Within GGA-PBEsol, an atomically thin sheet of VSSe (-0.5% biaxial strain in its plane) is found to have a magnetic moment per atom of 0.09 Bohr magnetons per atom.

rhombohedral LuCuO2 (No. 166) (at 1.5 GPa) was studied in vdW-DF, where its volume equals 15.4 Å³ per atom.

Within PBEsol+U, NiWO4 (P2/c) is found to have a maximum spin magnetic moment on a single atom of 1.790 μB. In experiments on it, the ordered moment is 2.25 μB (for Ni, by neutron diffraction, on a single crystal).

Within rev-vdW-DF2, BiMnO3 (P4mm) is found to have an E_form of -1.56 eV/atom.

Within DFT-LDA, rhombohedral MgZnSn2O6 (No. 146) is found to have a calculated bandgap energy of 1.95 eV.

Within GGA-PBE, L12 YAl3 (Pm-3m) (remark: without LO-TO splitting) is found to have a maximum zone-center phonon frequency (no LO-TO splitting) of 295 1/cm.

Within r2SCAN+rVV10, a sheet of HfSe2 (on the lattice of TiSe2) is found to have an E_vac − E_CBM of 5.10 eV.

tetragonal In5N2P2As (No. 119) (-1% biaxial strain in the (001) plane) was studied in GGA-PBEsol, where its volume equals 21.3 Å³ per atom.